| compound | symmetry | observed | method | calculated E_gap [eV] |
|---|---|---|---|---|
| perovskite LaScO3 | - | band gap = 6.0 eV (onset of optical conductivity) | evGW0@r²SCAN | 7.17 |
| HfZrGe2O8 | Cmmm, No. 65 | - | PBEsol | 1.47 |